1. ZrPt2Ag (space group I4/mmm, tetragonal): GGA-PBEsol lowest ω_opt(Γ) (< 0 if imaginary) 119.5 cm^-1, phonon contribution to the basal-plane electrical resistivity at 300 K 11.31 uOhm cm, phonon-limited resistivity along the c axis at 300 K 6.284 uOhm cm, EPC constant λ 0.155, 300 K electron mean free path 17.33 nm
2. HfAlSe (space group P4/nmm, tetragonal): GGA-PBEsol Drude plasma energy ħω_p averaged over directions 4.282 eV, ab-plane unscreened plasma frequency 5.113 eV, c-axis Drude plasma frequency 1.647 eV, ρ_0λ averaged over transport directions 17.78 10⁻¹⁶ Ω m², basal-plane ρλ 13.27 10⁻¹⁶ Ω m², c-axis resistivity–mean free path product 55.51 10⁻¹⁶ Ω m²
3. ordered MnGe0.5Si0.5As2 (space group I-4, tetragonal): r2SCAN meta-GGA (remark: not the ground state) mass per unit volume 4.544 g/cm³, ⟨d_NN⟩ 2.421 Å, a 5.829 Å, lattice constant c 10.98 Å, average distance from Mn to its 4 nearest neighbors 2.550 Å
4. VMoPt4 (space group Pmmm, orthorhombic): r2SCAN meta-GGA N(E) within ~0.2 eV of E_F 0.618 states/eV per atom
5. layered LCO (space group R-3m, rhombohedral), +3.6% strain along [1-100], no Poisson relaxation: PBEsol+U strain energy per atom 10.90 meV/atom, σ (uniaxial, tension positive) 12.78 GPa
6. IrIn2 (space group C2/m, monoclinic), (001) in-plane biaxial strain of +3%: GGA-PBEsol (remark: without LO-TO splitting) highest Γ-point phonon frequency 174 cm^-1
7. Ba3SrTa2O9 (space group P-3m1, trigonal), (0001) in-plane biaxial strain of +1%: GGA-PBEsol strain energy per atom 1.696 meV/atom, mean in-plane stress (negative in compression) 1.742 GPa
8. BaMg2Cu2 (space group I4/mmm, tetragonal), -0.75% uniaxial deformation along [001]: HSE06 hybrid DFT computed E_gap 0.00 eV
9. CsVCl6 (space group F-43m, cubic): HSE06 hybrid DFT formation energy per atom -1.33 eV/atom
10. RbAg2F3 (space group Immm, orthorhombic): GGA-PBEsol mass per unit volume 5.829 g/cm³, ⟨d_NN⟩ 2.407 Å, a 3.444 Å, b-axis lattice constant 4.714 Å, lattice constant c 12.57 Å, average Ag-site bond length (5 nearest neighbors) 2.385 Å
11. D022 VPd3: optB88-vdW magnetization M 0.15 μB per atom
12. RbMgAuSe2 (space group Cmme, orthorhombic): HISS+SOC computed E_gap 3.16 eV
13. HfMoGe (space group Pnma, orthorhombic), (100) in-plane biaxial strain of +4.5%: HISS N(E) within ~0.4 eV of E_F 0.292 states/eV per atom, strain energy per atom 64.30 meV/atom, mean in-plane stress (negative in compression) 12.84 GPa
14. InGaAl2N3As (space group Pm, monoclinic): GGA-PBEsol N(E) within ~0.2 eV of E_F 0.126 states/eV per atom
15. Ag2CdVTe4 (space group I-42m, tetragonal): GGA-PBEsol lowest ω_opt(Γ) (< 0 if imaginary) 30.07 cm^-1
16. Ba3HfZr2O9 (space group P-3m1, trigonal): GGA-PBEsol average volume per atom 14.5 Å3/atom
17. ordered SnPbSe0.5Te1.5 (space group R3m, rhombohedral): optB88-vdW computed min. direct gap 0.292 eV
18. Hg2Ge2P3Bi (space group C2, monoclinic): r2SCAN meta-GGA formation energy per atom 0.10 eV/atom
19. Ca2CdZnSe2S2 (space group C2): GGA-PBEsol electron band mass 0.21 m_0
20. PdAgO2 (space group P2/m, monoclinic): PET-OMAD-S (machine-learned potential) average volume per atom 13.0 Å3/atom
21. Rb2NaAgTiSe4 (space group C222, orthorhombic): PBEsol+DMFT computed E_gap 1.55 eV
22. Mg2Zn3O5 (space group I-4m2), -3% biaxial strain in the (001) plane, other dimensions held: DD-r2SCANH computed E_gap 4.32 eV [observed: Zn0.6Mg0.4O (alloy, wurtzite, P63mc): optical gap = 4.35 eV (film, 298 K, direct-gap plot, excitonic edge, barrier layer, optical transmittance)]
23. ordered Hg0.5Zn0.5S (space group Pna2_1, orthorhombic): vdW-DF3-opt1 average volume per atom 22.3 Å3/atom
24. Y2S2Se (space group Immm, orthorhombic): r2SCAN meta-GGA mass per unit volume 3.852 g/cm³, ⟨d_NN⟩ 2.754 Å, a 4.036 Å, b-axis lattice constant 5.380 Å, lattice constant c 12.74 Å, average Y-site bond length (6 nearest neighbors) 2.775 Å
25. InAl2P3 (space group I-4m2, tetragonal), at 8 GPa: mTASK computed E_gap 2.51 eV
26. ZrVS3Se (space group P3m1, trigonal): rVV10 C13 12.51 GPa, C33 46.23 GPa, C44 11.73 GPa, largest atomic spin magnetic moment 1.140 μ_B, Voigt-Reuss-Hill Poisson ratio ν_VRH 0.256
27. fcc gold, +1.5% uniaxial deformation along [001]: r2SCAN meta-GGA ⟨d_NN⟩ 2.895 Å, minimum first-shell distance around Au 2.895 Å, longest Au–neighbour distance in the first coordination sphere 2.927 Å
28. LaCoNiP2 (space group I-4m2, tetragonal), under biaxial strain of +2% in the (001) plane, other dimensions fixed: GGA-PBEsol lowest ω_opt(Γ) (< 0 if imaginary) 109.9 cm^-1
29. LiAuH2 (space group R-3m, rhombohedral), -3% strain along [11-20], no Poisson relaxation: PBEsol+D3 computed E_gap 0.00 eV
30. WSnO4 (space group Pnna, orthorhombic), (001) in-plane biaxial strain of +1%: HSE06 hybrid DFT average volume per atom 14.0 Å3/atom [observed: unstrained WSnO4 (Pnna): volume = 13.65 Å³/atom (diffraction)]
31. CuInBi (space group P6_3mc, hexagonal): optB88-vdW formation energy per atom 0.17 eV/atom
32. PbGeS2 (space group Amm2): r2SCAN+rVV10 mass per unit volume 6.327 g/cm³, ⟨d_NN⟩ 2.559 Å, a 4.052 Å, b-axis lattice constant 3.983 Å, lattice constant c 11.19 Å, d_avg (Ge site to first-shell neighbours) 2.288 Å